## Cr23C6 [Fm-3m]
vdW-DF2 results
spin moment of Cr: 0.00 μB

## Cr₂MgO₄ [Cmcm]
BLYP results
spin moment of Cr: 2.30 μB
experiment: Cr2MgO4 (I41/amd): ordered moment = 1.63 μB (for Cr, neutron powder diffraction)

## CCr₂Ga [P6₃/mmc]
DFT-r2SCAN results
spin moment of Cr: 1.84 μB

## AlCCr₂ MAX phase
BLYP results
spin moment of Cr: 0.68 μB
spin moment of C: 0.03 μB

## spinel CdCr₂S₄ [Fd3̄m]
optB88-vdW results
spin moment of Cr: 2.73 μB
experiment: ordered moment = 3 μB (normal cubic spinel, single crystal, for Cr, 2 K, SQUID magnetometry)

## Cr₃Si [Pm3̄n]
DFT-r2SCAN results
spin moment of Cr: 1.01 μB

## W5Si3-type Cr₅Si₃
optB88-vdW results
spin moment of Cr: 0.00 μB
spin moment of Si: 0.00 μB

## CrSi [P2₁3]
revPBE results
spin moment of Cr: 0.54 μB

## CrP₄ [C2/c]
vdW-DF2 results
spin moment of Cr: 1.41 μB

## orthorhombic C₂Cr₃
r2SCAN+D4 results
spin moment of Cr: 1.58 μB
spin moment of C: 0.08 μB

## spinel Cr₂HgSe₄
rev-vdW-DF2 results
spin moment of Cr: 2.84 μB
experiment: ordered moment = 3 μB (for Cr, 2 K, saturation magnetization per Cr ion)

## Ca₃Cr₂O₁₂Si₃ garnet
DFT-r2SCAN results
spin moment of Cr: 2.44 μB